[PBEsol] Ga₃Sr₂ (No. 63), (001)-oriented surface, 6.5 Å slab: calculated band gap = 0.00 eV
[PBEsol] Ca5Pb3 (P63/mcm), (10-11) surface, 7.8 Å film: surface energy = 0.70 J/m²
[PBEsol] AuMnSe₄ (No. 10), Br substituting for Se (next to 2 Au and 1 Mn), 12.5% Br doping: density of states within about 0.4 eV of the Fermi level = 0.450 states/eV per atom, spin polarisation near the Fermi level = -27.85 %, net spin moment of the cell = 3.705 μB, largest spin moment on one atom = 2.374 μB
[r2SCAN] Ni3Bi2Se2 (C2/m), Al substituting for Ni (site 1 of 3), 1 in 12: density of states within about 0.4 eV of the Fermi level = 0.372 states/eV per atom
[PBEsol] SnGe14Si (R3m), neutral Ge vacancy (site 4 of 14), 48-atom cell (remark: doubtful: the moment doesn't fit the electron count, so bands are partly filled on this k-mesh): net spin moment of the cell = 0.628 μB, largest spin moment on one atom = 0.056 μB
[vdW-DF3-opt2] Pd₂Ti, (001) thin film, t ≈ 9 Å, outermost Pd atoms replaced with Au: work function = 5.33 eV
[LDA] ordered In₀.₈₇₅Ga₀.₁₂₅Se₀.₇₅S₀.₂₅ (No. 156), neutral S self-interstitial, 48-atom supercell, referenced to the pure elements (remark: doubtful: it includes the strain energy of another functional's geometry): formation energy = 0.51 eV
[HSE12s] PdLa₃, (100) thin film, t ≈ 7 Å, outermost La atoms replaced with Y: work function = 2.99 eV
[r2SCAN] half-Heusler PtTiGe (No. 216), Pb substituting for Ge, sublattice concentration 1/8: substitution energy = 1.36 eV
[r2SCAN+rVV10] Ni₃Ir (No. 123), (110)-oriented surface, 5.5 Å slab: magnetic moment = 0.82 μB per atom
[LDA] ZrS₂ (No. 166), ultrathin sheet, 1-layer: electron affinity = 5.59 eV
[HSE06] HgCd₂Se₂Te (No. 8), Sb substituting for Se (next to 2 Cd and 2 Hg), sublattice concentration 1/12: calculated widest gap near the Fermi level = 0.576 eV, calculated gap between filled and empty levels = 0.000 eV
[rSCAN] Ge₂Te₃, ultrathin sheet: density of states within about 0.4 eV of the Fermi level = 0.419 states/eV per atom
[WC] InPt₂Y₂ (No. 127), (100)-oriented surface, 7.7 Å slab: calculated band gap = 0.00 eV
[HSE06] CuPt₇ (No. 225), Ag substituting for Pt (next to 12 Pt), sublattice concentration 1/28: density of states within about 0.4 eV of the Fermi level = 0.800 states/eV per atom
[r2SCAN] VTi₂C₂ (No. 12), neutral missing C atom (next to 5 Ti and 1 V), supercell size: 30 atoms (remark: doubtful: the average over energy may be far from the value at the Fermi level itself, and can even change the other way): density of states within about 0.4 eV of the Fermi level = 0.586 states/eV per atom
[HSE06] PdPt3S8 (C2/m) (remark: doubtful: it includes the strain energy of another functional's geometry): formation energy = -0.08 eV per atom
[PBEsol] WRu2 (I41/amd): lowest optical phonon at the zone centre (negative if imaginary) = 67.51 cm⁻¹
[HSEsol] W4MnCr7Ge2Si2 (Fmm2) (remark: doubtful: it includes the strain energy of another functional's geometry): energy of mixing from W2Mn4GeSi and W2Cr4GeSi in the P4/mmm structure = -37.90 meV/atom
[HSE06+D3(BJ)] Mo₃S₃Se₂Te (No. 156), neutral Te self-interstitial, supercell size: 36 atoms: net spin moment of the cell = 0.000 μB, largest spin moment on one atom = 0.000 μB
[HSE06] PtPd3Se8 (C2/m): density of states within about 0.4 eV of the Fermi level = 0.257 states/eV per atom
[OFR2] Pb₂Pd (No. 140): volume = 23.0 Å³ per atom; vs observed: volume 22.95 Å³/atom (diffraction)
[r2SCAN] IrV₂Ti₂ (No. 139), (110)-oriented surface, 6.4 Å slab: density of states within about 0.2 eV of the Fermi level = 1.112 states/eV per atom
[HSE06] Co₃CrTa₂ (No. 166), Fe substituting for Co, sublattice concentration 1/12: density of states within about 0.4 eV of the Fermi level = 0.540 states/eV per atom
[r2SCAN] Pd₅CrTe (No. 123), P substituting for Te, sublattice concentration 1/4 (remark: not the ground state): substitution energy = -0.48 eV
[r2SCAN] CdCs₂F₄ (No. 139): volume = 21.1 Å³ per atom
[BEEF-vdW] Al₃TiZr₂ (No. 194), neutral Al-on-Ti antisite, supercell size: 36 atoms: density of states within about 0.4 eV of the Fermi level = 0.823 states/eV per atom
[PET-OMat-S (machine-learned potential)] Zn₃Ni₂Nb (No. 123), (101)-oriented surface, 10.9 Å slab: surface energy = 1.80 J/m²
[PBEsol] ordered Cs₂S₀.₅Se₀.₅ (No. 166), neutral Se-on-S antisite, supercell size: 24 atoms: calculated widest gap near the Fermi level = 1.924 eV, calculated gap between filled and empty levels = 1.924 eV
[vdW-DF-C09] Ti₄La₃CaO₁₂ (No. 6), neutral missing O atom (site 6 of 8), 40-atom supercell, referenced to the pure elements (remark: doubtful: it includes the strain energy of another functional's geometry): formation energy = 6.84 eV
[HSE06] Mg2AgGaTe4 (I-42m), Al substituting for Ga, 1 in 4: calculated widest gap near the Fermi level = 2.188 eV, calculated gap between filled and empty levels = 2.188 eV
[HSE06] Al₂C (No. 194): density of states within about 0.4 eV of the Fermi level = 0.020 states/eV per atom